formula; space group; case; method; remark; result; measured
hafnium titanate; Pmc21; -; PBEsol; -; "lattice constant a 3.856 Å; lattice constant b 9.310 Å; lattice constant c 6.140 Å; density 4.374 g/cm³; mean distance to the nearest neighbour 1.893 Å; shortest distance between two atoms 1.786 Å"; HfTiO4 (Pbcn): density 7.21 g/cm³
Mo2S2SeTe; P3m1; N dopant on a Se site (site 1 of 2), 1 out of 6; r²SCAN+rVV10; -; "lattice constant a 3.280 Å; mean distance from the doped site to its 3 nearest neighbours 1.988 Å; change in volume per atom -0.934 %"; -
Hg5STe4; Imm2; Bi dopant on a Te site (site 1 of 2), 25% Bi substitution; PBEsol; -; "lattice constant a 4.430 Å; lattice constant b 22.73 Å; lattice constant c 6.533 Å; mean distance from the doped site to its 4 nearest neighbours 2.843 Å; change in volume per atom 0.910 %"; -
TaVN2; P-6; Sb dopant on a Ta site (site 2 of 3), 11.1% Sb substitution; PBEsol; -; "lattice constant a 5.057 Å; lattice constant c 5.702 Å; mean distance from the doped site to its 6 nearest neighbours 2.316 Å; change in volume per atom 1.900 %"; -
CSi7; R3; P substituting for Si (site 3 of 3), 1 in 28; PBEsol; -; "lattice constant a 8.757 Å; lattice constant c 5.625 Å; mean distance from the doped site to its nearest neighbour 1.937 Å; change in volume per atom -0.295 %"; -
Ta2Nb2C3; R3m; Mo dopant on a Nb site (3-fold site), 1 out of 8; PBEsol; -; "lattice constant a 3.103 Å; lattice constant c 30.44 Å; mean distance from the doped site to its 3 nearest neighbours 2.084 Å; change in volume per atom -0.695 %"; -
SnSi2Ge3; I-4m2; Bi substituting for Sn, 1 in 5; PBE; -; "lattice constant a 4.121 Å; lattice constant c 17.55 Å; mean distance from the doped site to its 4 nearest neighbours 2.745 Å; change in volume per atom 1.679 %"; -
In3GaSe4; Cm; Cd dopant on a Ga site, +1% (10-10) epitaxial strain, dopant fraction 1/4; PBE+D3(BJ); -; "lattice constant a 6.909 Å; lattice constant b 4.005 Å; lattice constant c 16.64 Å; mean distance from the doped site to its 4 nearest neighbours 2.681 Å; change in volume per atom 0.980 %"; -
TiMoSi2; Pmm2; Ge dopant on a Si site (next to 2 Mo, 6 Si and 4 Ti), 1 out of 16; LDA; -; "lattice constant a 3.081 Å; lattice constant b 3.963 Å; lattice constant c 4.625 Å; mean distance from the doped site to its 12 nearest neighbours 2.756 Å; change in volume per atom 0.456 %"; -
nickel oxide; -; film with its surfaces parallel to the (001) planes, approximately 8 Å thick; PBE; not the ground state; "lattice constant a 2.979 Å; mean distance to the nearest neighbour 2.082 Å; height between the outermost atoms 6.349 Å"; -
Hf2ZrTiO8; I-42m; -; PBE; -; "lattice constant a 5.056 Å; lattice constant c 10.52 Å"; -
fcc gold; -; -; PBEsol; -; lattice constant a 4.082 Å; a = 4.078 Å (fcc, 298 K)
InGa2Al3P6; P31m; -; PBE; -; "lattice constant a 6.816 Å; lattice constant c 6.463 Å"; -
NbWMo2Ru2Al2; P-4m2; Zn substituting for Al (site 1 of 2), 12.5% Zn; PBEsol; -; "lattice constant a 4.372 Å; lattice constant c 6.188 Å; mean distance from the doped site to its 8 nearest neighbours 2.671 Å; change in volume per atom -0.119 %"; -
Sn2S2SeTe; P3m1; As substituting for Te, 1 in 4; PBE+D3(BJ); -; "lattice constant a 3.756 Å; lattice constant c 12.28 Å; mean distance from the doped site to its 3 nearest neighbours 2.703 Å; change in volume per atom -1.147 %"; -
tin carbide; P63mc; P dopant on a C site (site 1 of 2), 1 out of 16; r2SCAN; -; "lattice constant a 3.610 Å; lattice constant c 11.82 Å; mean distance from the doped site to its 4 nearest neighbours 2.467 Å; change in volume per atom 3.708 %"; -
cesium dichloroiodide; R-3m; -; PBEsol; -; "lattice constant a 6.199 Å; lattice constant c 12.32 Å"; a = 6.328, c = 12.216 Å (CsCl2I type, 299 K)
TiPdGe; P-62m; -; PBEsol; -; "lattice constant a 6.558 Å; lattice constant c 3.685 Å; density 8.237 g/cm³; mean distance to the nearest neighbour 2.550 Å; shortest distance between two atoms 2.467 Å"; a = 6.603, c = 3.7 Å (293 K, diffraction)
KH2PO3S; Cm; -; r2SCAN; -; "lattice constant a 6.492 Å; lattice constant b 6.291 Å; lattice constant c 5.894 Å"; a = 6.549, b = 6.317, c = 5.894 Å (293 K, X-ray diffraction, on the paper's own axes)
Pt3NiSi4; Cm; -; r2SCAN; -; "lattice constant a 10.98 Å; lattice constant b 7.076 Å; lattice constant c 5.890 Å; density 10.98 g/cm³; mean distance to the nearest neighbour 2.360 Å; β of the conventional cell 90.08 °"; -
MoSeTe; -; 2D sheet; PBEsol; -; "lattice constant a 3.380 Å; mean distance to the nearest neighbour 2.585 Å; height between the outermost atoms 3.469 Å; mean distance from Se to its 3 nearest neighbours 2.529 Å"; -
SnSi3CGe3; Pm; -; PBEsol; -; "lattice constant a 6.588 Å; lattice constant b 3.752 Å; lattice constant c 6.718 Å; β of the conventional cell 109.0 °"; -
ScNi2; Fd-3m; Ti substituting for Sc, 1 in 8; PBE; -; "lattice constant a 6.892 Å; mean distance from the doped site to its 16 nearest neighbours 2.860 Å; change in volume per atom -1.115 %"; -
LaYNb2O8; C2; -; r2SCAN; -; "lattice constant a 7.224 Å; lattice constant b 11.26 Å; lattice constant c 5.161 Å; β of the conventional cell 131.4 °"; -